Simulation summary

Calculations on TaSiN3 (space group C2/m) with r²SCAN yield a magnetic moment per atom of 0.00 Bohr magnetons per atom.
With r²SCAN, we obtain for the (001) surface of BaTi18N18 (space group P4/mmm) (another cut) a surface energy σ of 0.46 J/m2.
With r2SCAN+rVV10, we obtain for SnSbTe (space group P-3m1) a cell volume per atom of 32.5 Å^3/atom.
With r²SCAN, we obtain for MgZrFe4 (space group F-43m) a maximum local magnetic moment of 2.50 μB, a saturation magnetic polarisation Js of 1.07 T, an abs(P(EF)) of 70 % and an energy by which FM order is favored over the best competing order of 65.5 meV per magnetic atom.
With r²SCAN, we obtain for HfNbSi2 (space group I4/mmm) a cell volume per atom of 17.0 Å^3/atom.
With r2SCAN+rVV10, we obtain for Ga3Se4 (space group Pnma) a cell volume per atom of 26.6 Å^3/atom.
Calculations on the (0 0 1) face of Nb2BaLi2KAs4 (space group P-4m2) with r²SCAN yield an electron work function of 1.32 eV.
Calculations on LiBiO4H2 (space group P21/c) with r2SCAN+rVV10 yield a theoretical density of 6.30 g cm⁻³, an energy above the convex hull of competing phases of -4 meV atom⁻¹ and an atomisation energy per atom of 3.82 eV per atom.
With r2SCAN+rVV10, we obtain for CrRhS3 (space group R-3) a magnetic moment per atom of 0.00 Bohr magnetons per atom.
With r2SCAN+U+rVV10, we obtain for Mo3Ni2O8 (space group P63mc) (remark: the magnetic order is undecided) a maximum local magnetic moment of 1.70 μB, a saturation magnetic polarisation Js of 0.33 T and an energy by which FM order is favored over the best competing order of -1 meV per magnetic atom. Experimentally, it has an ordered moment of 1.1 μB (hexagonal, polar honeycomb M2Mo3O8 type, single crystal, for Ni, 2 K, single-crystal neutron diffraction).
With r2SCAN+rVV10, we obtain for Cr6HfTe (space group P4/mmm) a theoretical density of 8.30 g cm⁻³, an energy above the convex hull of competing phases of 366 meV atom⁻¹, an atomisation energy per atom of 3.80 eV per atom and an electronic density of states at the Fermi level N(EF) of 0.53 per eV per atom.
With r2SCAN+rVV10, we obtain for the (1 1 0) face of NbMn2Si (space group Fm-3m) an electron work function of 4.72 eV.
Calculations on ScLaC2 (space group Pnma) with r2SCAN+rVV10 yield a cell volume per atom of 15.4 Å^3/atom.
With r²SCAN, we obtain for Sc3TmO6 (space group R3) a cell volume per atom of 12.1 Å^3/atom.
With r²SCAN, we obtain for Al2FeTi (space group I4/mmm) a bulk modulus K of 119 GPa.
Calculations on Al6Ca10Si13N30 (space group P1) with HSE yield a computed smallest valence-to-conduction band separation at the same k-point of 3.06 eV.